Calculated properties

PBE+D3(BJ) gives K2BaSnO4 [P-1] an atomic volume of 17.4 Å³/atom. DFT (r2SCAN) predicts that shandite Ni3Pb2S2 has an atomic volume of 17.8 Å³/atom. Experiment gives Ni3Pb2S2 (R-3m) a volume of 17.51 Å³/atom (diffraction). rev-vdW-DF2 predicts that CuPbO2 [P4mm] has an atomic volume of 14.9 Å³/atom. DFT-PBEsol predicts that Ga2Se3 [P6122] has an atomic volume of 24.7 Å³/atom. Experimentally, Ga2Se3 (Cc) has a volume of 24.56 Å³/atom (diffraction). DFT (r2SCAN) predicts that Li2Ga2SiGe [P-4m2] has an atomic volume of 17.2 Å³/atom. DFT-PBEsol predicts that MgZn3S3Se [Pm] has an atomic volume of 20.8 Å³/atom. DFT-PBEsol gives TiMoN2O2 [C2/m] an atomic volume of 12.4 Å³/atom. DFT-PBEsol predicts that Sn4GeSeTe4 [R3m] has an atomic volume of 29.1 Å³/atom. DFT-PBEsol gives BeZnTa6Ga2 [Amm2] an atomic volume of 15.6 Å³/atom. PET-OMat-S (machine-learned potential) predicts that TiNbSi4 [F222] has an atomic volume of 14.5 Å³/atom. DFT-PBEsol predicts that Hf3TiO8 [I-42m] has an atomic volume of 10.7 Å³/atom. SevenNet-0 (machine-learned potential) gives NaNbO3 [R3c] an atomic volume of 12.6 Å³/atom. Measurements on it find a volume of 11.93 Å³/atom (84 K, diffraction). revPBE predicts that Pb2TeSe [P4/mmm] has an atomic volume of 33.6 Å³/atom. TPSS predicts that NbVC [P3m1] has an atomic volume of 12.6 Å³/atom. DFT-PBE gives Cu6AlSn [Pmm2] an atomic volume of 13.6 Å³/atom. DFT (LDA) predicts that Ge2SSe [P21/m] has an atomic volume of 20.4 Å³/atom.